FrLi3Cl4 [Cmcm] | r²SCAN | density-of-states mass of conduction electrons 0.43 m₀ | N_C (300 K) 7e+18 cm^-3 | spacing of the two lowest CBs 0.41 eV | m_h 1.6 m₀ | hole density-of-states effective mass 6.1 m₀ | effective valence band density of states (300 K) 3.8e+20 cm^-3
vanadium gold carbide (V3AuC) [Pm-3m] | r²SCAN | zz component of the V electric-field-gradient tensor in its principal axis system -8.90 ×10²¹ V/m² | η of the EFG at V 0.01 | magnitude of C_Q(V) 11.2 MHz | position of the highest-frequency peak in the vanadium NQR spectrum 2.40 MHz | zz component of the C electric-field-gradient tensor in its principal axis system 0.00 ×10²¹ V/m²
NaCdCrCl6 [P-31c] | HSE | theoretical E_g^dir 4.08 eV
intermetallic Ca3Pd3Ga2 [Cmcm] | r²SCAN | d_NN(Pd–Ga) 2.53 Å | d_NN(Ca–Pd) 3.01 Å
K2MnW3O12 [R-3m] | r2SCAN+U shifted to the HSE06 gap | n(0) 2.21 | clamped-ion dielectric permittivity ε(∞) 4.90 | index of refraction n for 589 nm light 2.34 | Δn (long-wavelength limit) 0.143 | double refraction for 589 nm light 0.172 | Abbe number (ν_d) 12
HfTiNi2Sn2 [Pm] | r2SCAN+SOC | valence-band spin splitting Δ_v 0.00 meV | spin-orbit-induced spin splitting in the conduction band 0.00 meV | spin-splitting coefficient α_CB 0.08 eV Å
PdAgZn6 [P-6m2] | r²SCAN | unscreened Drude ħω_p 8.49 eV | smallest principal value of unscreened ħω_p 8.24 eV | energy of the lowest-lying plasmon 12.34 eV | −Re(ε)/Im(ε) at a wavelength of 633 nm 2.0 | solar absorptance of an opaque sample 22 % | luminous transmittance of a 10 nm thick film 43 %
Sc4SiBr6 [Pbam] | r2SCAN+rVV10 | volume 28.4 Å³/atom
indium aluminum nitride (InAlN2) [I-42d] | GW (G0W0 from r2SCAN) | theoretical E_g^dir 2.82 eV | QP weight at the VBM 0.77 | quasi-particle pole strength at the conduction band bottom 0.81 | theoretical SOC-corrected band gap 2.82 eV | theoretical direct gap E_g,dir with spin-orbit coupling included 2.82 eV [experiment: Al0.5In0.5N (alloy, wurtzite, P63mc): optical gap 2.56 eV (film, sputtered on sapphire, degenerate n-type 10^20-10^21 cm-3, Burstein-Moss shifted)]
iron silicide (Fe2Si3) [Pbcn] | r²SCAN | formation enthalpy -0.20 eV/atom
intermetallic Mg8CuZn4 [I4/m] | r²SCAN | average QTAIM atomic volume of Mg 15.0 Å³ | average QTAIM atomic volume of Cu 14.4 Å³ | average QTAIM atomic volume of Zn 27.2 Å³
intermetallic TiPdAu4 [C2/m] | r²SCAN | elastic constant C11 244 GPa | elastic constant C12 136 GPa | elastic constant C13 133 GPa | elastic constant C22 235 GPa | elastic constant C23 126 GPa | elastic constant C33 262 GPa
CsTaB2O6 [Pmn21] | r2SCAN shifted to the HSE06 gap | n(0) 1.76 | clamped-ion dielectric permittivity ε(∞) 3.09 | index of refraction n for 589 nm light 1.79 | Δn (long-wavelength limit) 0.027 | double refraction for 589 nm light 0.035 | Abbe number (ν_d) 38
intermetallic Zr6Co2Zn [Immm] | r²SCAN | average net Bader charge per Zr atom 0.91 e | average net Bader charge per Co atom -2.00 e | average net Bader charge per Zn atom -1.48 e
Sr3Fe2N4 [Pnna] | r²SCAN | T_MFA 2030 K | T_CW -2280 K
intermetallic Mn4Pt15Ga [P4/mmm] | r²SCAN | plasma energy ħω_p 4.69 eV | root-mean-square Fermi velocity 4.11 ×10⁵ m/s | resistivity–mean free path product (ρλ) 10.2 ×10⁻¹⁶ Ω m² | lowest plasma frequency ω_p 4.24 eV | highest plasma frequency ω_p in any direction 4.90 eV | ρ × λ (best axis) 9.39 ×10⁻¹⁶ Ω m²
Na5Dy4Si4O16F [I-4] | r²SCAN (remark: 4f levels left out) | theoretical band-gap energy 5.66 eV
NaTb(SO4)2·H2O [P3_121] | r²SCAN | average QTAIM atomic volume of Na 8.6 Å³ | average QTAIM atomic volume of Tb 13.1 Å³ | average QTAIM atomic volume of H 2.2 Å³ | average QTAIM atomic volume of S 3.4 Å³ | average QTAIM atomic volume of O 15.2 Å³
scandium telluride (Sc9Te2) [Cmc2_1] | r²SCAN | μ_0M_s 0.005 T | electron spin polarisation at ε_F -1 %
intermetallic Sc2NiAu3 [P4mm] | r²SCAN | interband part of Im ε(ω) at a photon energy of 0.5 eV 23 | interband part of Im ε(ω) at a photon energy of 0.75 eV 15 | interband part of Im ε(ω) at a photon energy of 1 eV 15 | interband part of Im ε(ω) at a photon energy of 1.25 eV 13 | interband part of Im ε(ω) at a photon energy of 1.5 eV 12 | interband part of Im ε(ω) at a photon energy of 2 eV 13
Rb2CuCl4·2H2O [P4_2/mnm] | r2SCAN+U | volume 17.9 Å³/atom [experiment: volume 17.81 Å³/atom (diffraction)]
praseodymium gadolinium silver oxide (PrGdAg2O4) [P-3m1] | r²SCAN | splitting between the top valence band and the next same-spin band 0.00 eV
Mg4Zn3 [P63/m] | r²SCAN | reflectance (λ = 450 nm) 86 % | reflectance (λ = 550 nm) 85 % | reflectance (λ = 633 nm) 83 % | reflectance (λ = 650 nm) 83 %
Cu3Ti(PO4)4 [Pm] | r²SCAN | n(Cu 3d) per atom summed over filled states 9.1 | DOS-weighted average of E − E_VBM over occupied Cu 3d states -2.41 eV | n(Ti 3d) per atom summed over filled states 1.9 | DOS-weighted average of E − E_VBM over occupied Ti 3d states -4.34 eV | n(P 3p) per atom summed over filled states 1.0 | DOS-weighted average of E − E_VBM over occupied P 3p states -5.69 eV
lanthanum cobalt nickel carbide (La2CoNiC) [P4/mmm] | r²SCAN | average QTAIM atomic volume of La 22.3 Å³ | average QTAIM atomic volume of Co 17.2 Å³ | average QTAIM atomic volume of Ni 25.2 Å³ | average QTAIM atomic volume of C 12.9 Å³
FeGeSi30 [P1] | r2SCAN shifted to the HSE06 gap | theoretical E_onset − E_g 0.29 eV | photon energy at which the direct absorption coefficient reaches 10 μm⁻¹ 1.73 eV | direct optical absorption coefficient α at λ = 589 nm 28 per μm | η_max of an ideal 0.5 μm thick solar cell (direct transitions only) 25.8 %
europium aluminum fluoride (EuAlF6) [Fm-3m] | HSE | theoretical E_g^dir 5.27 eV
calcium copper silicide (CaCu2Si) [P6_3/mmc] | r²SCAN | interband part of Im ε(ω) at a photon energy of 0.5 eV 16 | interband part of Im ε(ω) at a photon energy of 0.75 eV 13 | interband part of Im ε(ω) at a photon energy of 1 eV 8.0 | interband part of Im ε(ω) at a photon energy of 1.25 eV 9.7 | interband part of Im ε(ω) at a photon energy of 1.5 eV 16 | interband part of Im ε(ω) at a photon energy of 2 eV 11
intermetallic MoRu6Al5 [Immm] | r²SCAN | real part of the dielectric constant at a wavelength of 633 nm 11 | optical dielectric constant (imaginary part, 633 nm) 18
ZnSnSi4O10 [P4/ncc] | r2SCAN shifted to the HSE06 gap | photon energy at which the direct absorption coefficient reaches 1 μm⁻¹ 4.21 eV | theoretical E_onset − E_g 0.03 eV | photon energy at which the direct absorption coefficient reaches 10 μm⁻¹ 4.30 eV | direct optical absorption coefficient α at λ = 589 nm 0.00 per μm | η_max of an ideal 0.5 μm thick solar cell (direct transitions only) 0.0 %
intermetallic Sc4Ru3Sn [R-3m] | r²SCAN | dip position in the reflection spectrum 440 nm | dip reflectivity R_dip 40 %
silver lead bismuth fluoride (Ag2PbBiF8) [P-1] | r²SCAN | net magnetic moment μ 0.08 Bohr magnetons per atom